Computed values

1. ordered WS1.25Te0.75 (No. 6): vdW-DF-cx hole mass (harmonic mean over directions) 0.774 m_e
2. Ba3PbNb2O9 (P63/mmc): AM05 calculated band gap 2.62 eV
3. Ge3C (No. 187): DFT (PBEsol) density 5.493 g/cm³, mean distance to the nearest neighbour 2.114 Å, lattice constant a 3.600 Å, lattice constant c 12.39 Å, mean distance from the C site to its 4 nearest neighbours 2.033 Å
4. GeZr2O6 (No. 164): MACE-MPA-0 (machine-learned potential) energy of formation -2.70 eV per atom
5. ordered Hf0.5Zr0.5SnO4 (No. 12): DFT (PBE) mean electron mass 0.34 electron masses
6. Co4GeAs (P-6m2): DFT (PBE) energy of formation -0.01 eV per atom
7. kesterite-type copper zinc tin sulfide, (001) biaxial strain, ε = +2%: DFT (PBE) energy relative to the unstrained cell 3.673 meV/atom, mean in-plane stress, positive in tension 1.495 GPa
8. ordered In0.75Al0.25P0.25As0.75 (No. 160), (0001) biaxial strain, ε = +1.5%: PBE+D3(BJ) mean electron mass 0.03 electron masses
9. Sn3SiO8 (Cmmm): PBE0@PBE calculated band gap 3.46 eV
10. CoCu3 (R-3m), -1.5% biaxial strain in the (11-20) plane: DFT (PBEsol) lattice constant c 24.41 Å, density 9.511 g/cm³, mean distance to the nearest neighbour 2.469 Å, shortest distance from Cu to its first shell of neighbours 2.469 Å, longest distance from Cu to its first shell of neighbours 2.523 Å, strain normal to the (11-20) plane 1.359 %
11. lithium hexafluorophosphate (No. 148): DFT-LDA volume 9.9 Å³ per atom
12. FeCo2 (No. 12): PET-OMat-S (machine-learned potential) energy of formation 0.03 eV per atom
13. ordered In0.5Ga0.5AlO3 (No. 146), ε_[11-20] = -3%, uniaxial: MACE-MPA-0 (machine-learned potential) energy relative to the unstrained cell 7.908 meV/atom, uniaxial stress, positive in tension -8.394 GPa
14. NbReS4, free-standing 2D crystal, strained +2.4% along both in-plane axes: HSE06@PBE calculated band gap 1.26 eV
15. C49 hafnium digermanide, (001) biaxial strain, ε = +0.5%: DFT (PBEsol) density of states within about 0.2 eV of the Fermi level 0.268 states/eV per atom, energy relative to the unstrained cell 0.519 meV/atom, mean in-plane stress, positive in tension 1.058 GPa
16. BiNbS2Se2, sheet, +4.5% biaxial strain in its plane: DFT (PBE) (remark: doubtful) ionization potential 6.01 eV
17. rhombohedral LaAlO3 (R-3c), +2% biaxial strain in the (0001) plane: DFT (r2SCAN) calculated smallest direct gap 4.634 eV [expt.: unstrained LaAlO3 (R-3c): band gap = 5.6 eV (single crystal, optical measurement)]
18. SrCaSn2O6 (P4/mmm): DFT (PBE) (remark: doubtful) hole mass (harmonic mean over directions) 1.027 m_e
19. ordered W0.75Mo0.25S1.75Se0.25 (No. 156): HSE06@PBE calculated band gap 1.15 eV
20. ordered GaP0.25As0.75 (No. 8): PW91 mean electron mass 0.03 electron masses [expt.: GaP0.25As0.75 (alloy, F-43m): electron mass = 0.15 m_e (5.7e+18 carriers per cm³, 300 K, n-type, reflectivity and Faraday rotation)]
21. CsRb3Se6 (Cm), -4.5% biaxial strain in the (001) plane, other dimensions held: HSE06@PBE calculated smallest direct gap 1.399 eV
22. TiSnSe2Te2, sheet: MACE-MPA-0 (machine-learned potential) energy of formation -0.56 eV per atom
23. moncheite (platinum ditelluride): PBE+D3(BJ) lattice constant a 4.050 Å, lattice constant c 5.086 Å, density 10.35 g/cm³, mean distance to the nearest neighbour 2.705 Å [expt.: a = 4.01, c = 5.2 Å (CdI2 type (C6)), density = 10.16 g/cm³ (moncheite)]
24. Ce3Ga (No. 221): PET-OMat-S (machine-learned potential) energy of formation -0.24 eV per atom